Computed values

Within GGA-PBEsol, AgTi2 (I4/mmm) (remark: without LO-TO splitting) is found to have a maximum zone-center phonon frequency (no LO-TO splitting) of 297 cm^-1. Within r²SCAN, VTa2NbO8 (Imm2) (remark: doubtful: it includes the strain energy of another functional's geometry) is found to have a formation energy from the elements of -2.9 eV per atom. Within GGA-PBEsol, GaRbO2 (Fd-3m) (+1% biaxial strain in the (001) plane) is found to have a strain energy of 0.393 meV per atom. Within GGA-PBE, a 2D slab of ZrS2 (+2% biaxial strain in its plane) is found to have a strain energy of 8.361 meV per atom and an average in-plane stress (tensile positive) of 1.652 N/m. Within RPBE, Tl (P63/mmc) is found to have a volume of 34 Å³/atom. Measurements on Tl (P63/mmc) find a volume of 28.04 Å³/atom (5 K, diffraction). Within rev-vdW-DF2, ZnSiN2 (P-6m2) (at 2 GPa) is found to have a cell length a of 3.170 Å, a lattice parameter c of 5.389 Å, a ρ of 4.301 g cm⁻³, an average nearest-neighbor distance ⟨d_NN⟩ of 1.830 Å, a min. Si–1NN distance of 1.830 Å and a first-shell Si bond distance (max.) of 1.830 Å. CsCl-type HgLi (Pm-3m) was studied in PET-OMAD-S (machine-learned potential), where its bulk modulus B_0 equals 38 GPa. Within DFT-LDA, Sc5AlN6 (C2/m) (+1.6% biaxial strain in the (001) plane, other dimensions held) (remark: doubtful: the gap is so narrow that the bands may be crossed or inverted) is found to have a calculated min. direct gap of 0.584 eV. SrCu2B2O6 (I4/mcm) was studied in GGA-PBE (remark: not the ground state), where its maximum local spin moment equals 0.019 Bohr magnetons. SnSi5C4Ge2 (P3m1) was studied in GFN1-xTB (tight binding), where its volume equals 15 Å³/atom. Zr2Br5Cl3 (P1) (+2.4% biaxial strain in the (010) plane) was studied in DFT-LDA (remark: doubtful), where its CBM effective mass equals 3.09 m_e. NbHfN2 (P-6m2) (on the lattice of HfZrN2) was studied in r²SCAN, where its mean density of states in a window of roughly ±0.2 eV centred on E_F equals 0.471 states/eV per atom. InPS3 (Immm) was studied in GGA-PBE, where its hole conductivity effective mass (directional harmonic mean) equals 0.948 m_e. TaLaMg2O6 (R-3) (+2% biaxial strain in the (0001) plane) was studied in GGA-PBEsol, where its CBM effective mass equals 0.77 m_e. Within DFT-LDA, ZnMgO2 (P-4m2) (remark: without LO-TO splitting) is found to have a maximum zone-center phonon frequency (no LO-TO splitting) of 554 cm^-1. Within HSE06@PBE, a 2D slab of Bi3SbS3Te3 (+2% biaxial strain in its plane) is found to have a calculated min. direct gap of 1.497 eV. Within GGA-PBEsol, Ag2NiSn (Pmm2) (+4.5% biaxial strain in the (001) plane) is found to have a cell length a of 4.747 Å, a b-axis length of 6.169 Å, a lattice parameter c of 4.558 Å, a ρ of 9.782 g cm⁻³, an average nearest-neighbor distance ⟨d_NN⟩ of 2.719 Å and a min. Ni–1NN distance of 2.709 Å. Within GGA-PBEsol, Ni2FeMn (Pmmm) (-2.4% biaxial strain in the (001) plane) is found to have a cell length a of 2.417 Å, a b-axis length of 3.450 Å, a lattice parameter c of 5.030 Å, a ρ of 9.035 g cm⁻³, an average nearest-neighbor distance ⟨d_NN⟩ of 2.417 Å and a min. Mn–1NN distance of 2.417 Å. Ni2Co3Si10 (I4/mmm) was studied in MACE-MPA-0 (machine-learned potential), where its minimum optical phonon frequency ω_min at the Γ point (imaginary modes negative) equals 96.30 cm^-1. In3Lu (Pm-3m) was studied in GGA-PBE, where its Hill-averaged Poisson ratio equals 0.312, its polycrystalline P-wave velocity equals 3.092 km s⁻¹, its transverse sound velocity v_t of the polycrystalline aggregate equals 1.615 km s⁻¹ and its θ_D from the mean sound velocity equals 185.0 K. Experimentally, it has a Debye temperature of 151 K (single crystal, Grüneisen-Bloch fit to resistivity). LuYO3 (P3m1) (+2% biaxial strain in the (0001) plane, other dimensions held) was studied in GGA-PBEsol, where its average nearest-neighbor distance ⟨d_NN⟩ equals 2.253 Å and its min. Lu–1NN distance equals 2.168 Å. Within HSE06@PBE, sibirskite (CaHBO3) (-1% biaxial strain in the (001) plane) is found to have a calculated min. direct gap of 6.716 eV. In3AlP3As (P3m1) (+1.5% uniaxial strain along [0001], other dimensions held) was studied in GGA-PBEsol, where its hole conductivity effective mass (directional harmonic mean) equals 0.131 m_e, its strain energy equals 2.282 meV per atom and its uniaxial normal stress (compression negative) equals 1.982 GPa. Pb2KPCl2 (P-6m2) was studied in PBE+D3(BJ), where its minimum optical phonon frequency ω_min at the Γ point (imaginary modes negative) equals 42.17 cm^-1.